KClF2 [P63/mmc, no. 194] by GAM (remark: without LO-TO splitting) => top zone-centre optical mode 531 cm-1
TaFe2Rh [I4/mmm, no. 139] by r2SCAN meta-GGA => volume per atom 13.9 Å³ per atom
CsTiO6I [P312, no. 149], -3% (0001) biaxial strain by r²SCAN+D3(BJ) => lowest Γ-point phonon frequency excluding acoustic modes (imaginary reported as negative) 56.93 cm-1, one-third of the trace of the high-frequency dielectric tensor 3.303, long-wavelength refractive index n∞ averaged over polarisation directions 1.817, birefringence (ne − no) -0.303
Y2BC3 [Imm2] by r2SCAN meta-GGA => D(E) averaged from about 0.4 eV below to about 0.4 eV above EF 0.242 states/eV per atom, maximum phonon frequency at Γ (simulation cell) 862.0 cm-1
Cs2KCl3 [P-3m1, no. 164] by r2SCAN meta-GGA (remark: doubtful) => directional harmonic mean hole mass ⟨1/mh*⟩⁻¹ 2.034 m_0
Ti4NbCo5 [P4/mmm, no. 123] by AM05 => D(E) averaged from about 0.2 eV below to about 0.2 eV above EF 1.093 states/eV per atom, spin polarization near the Fermi level 6.34 %, highest spin magnetic moment among all atomic sites 0.603 μB
ordered Ga0.2Al0.8N [Immm, no. 71], pressurized to 3 GPa by DFT (PBEsol) => theoretical band-gap energy 3.11 eV
MgRh2In [Fm-3m] by HSE12 => theoretical band-gap energy 0.00 eV
AlGa2NAs2 [Imm2] by LAK (remark: doubtful: the gap is so narrow that the bands may be inverted) => electron effective mass 0.08 m_0
ordered Si0.1Ge0.9 [I-4m2, no. 119], +0.8% strain applied along the [110] axis by r²SCAN0 => theoretical Eg^dir 1.617 eV, elastic strain energy 0.542 meV per atom, uniaxial stress σ (positive in tension) 0.972 GPa
HfNb3CN3 [Pm-3m, no. 221] by HSE06 hybrid DFT (remark: doubtful: it includes the strain energy of another functional's geometry) => formation energy -1.21 eV per atom
η-AuSn4 [Ccce, no. 68], -0.8% (001) biaxial strain by r2SCAN meta-GGA => volume per atom 25.3 Å³ per atom; vs experimental value: unstrained AuSn4 (Aea2): volume = 24.84 Å³/atom (diffraction)
HfSn2S3Se3 [P3m1] by rVV10 => directional harmonic mean hole mass ⟨1/mh*⟩⁻¹ 0.335 m_0, arithmetic mean of the Voigt and Reuss shear moduli 20.37 GPa, Young's modulus (Voigt–Reuss–Hill average) 51.36 GPa, elastic constant C11 110.6 GPa, elastic constant C12 28.95 GPa
AlZr3Ti2 [P4/mmm, no. 123] by EAM (force field) => bulk modulus B0 91 GPa
Ta4Cr3 [P6/mmm, no. 191], +1.2% strain applied along the [0001] axis by r2SCAN meta-GGA => average strain perpendicular to the loading direction -0.279 %
SrGeAs2O8 [C2/m, no. 12] by DFT (PBEsol) => formation energy -1.77 eV per atom
TiP2O6F2 [P-3m1, no. 164], -0.75% (0001) biaxial strain by SevenNet-l3i5+D3(BJ) (machine-learned potential) => elastic strain energy 1.048 meV per atom, avg. in-plane stress (+ = tension) -1.720 GPa
AgScMnCl6 [P312, no. 149], using the KScMnCl6 cell parameters by MACE-MPA-0 (machine-learned potential) (remark: doubtful: it relaxed to a cell whose proportions differ from the given one's by over 8%) => lowest Γ-point phonon frequency excluding acoustic modes (imaginary reported as negative) -85.00 cm-1
ordered Ga0.4Al0.6As [C2, no. 5] by DFT (PBEsol) => theoretical band-gap energy 1.31 eV
Ag5In [P4/mmm, no. 123] by HSE06 hybrid DFT => D(E) averaged from about 0.2 eV below to about 0.2 eV above EF 0.257 states/eV per atom
LuScInF7 [Amm2, no. 38] by r2SCAN meta-GGA => lowest Γ-point phonon frequency excluding acoustic modes (imaginary reported as negative) -59.02 cm-1, one-third of the trace of the high-frequency dielectric tensor 2.714, long-wavelength refractive index n∞ averaged over polarisation directions 1.647
AgS2 [Pa-3] by M11-L => D(E) averaged from about 0.4 eV below to about 0.4 eV above EF 0.513 states/eV per atom
Ba4S3O [C2/m, no. 12], using the Ra4S3O cell parameters by vdW-DF-cx => theoretical Eg^dir 2.210 eV
In2SSe2 [I41md, no. 109] by r2SCAN meta-GGA => lowest Γ-point phonon frequency excluding acoustic modes (imaginary reported as negative) 35.75 cm-1, isotropic average of the lattice thermal conductivity tensor at 300 K 1.626 W/(m·K), κL perpendicular to c at 300 K 1.710 W/(m·K), Tr(κL)/3 at 300 K with zero isotopic mass variance 1.631 W/(m·K)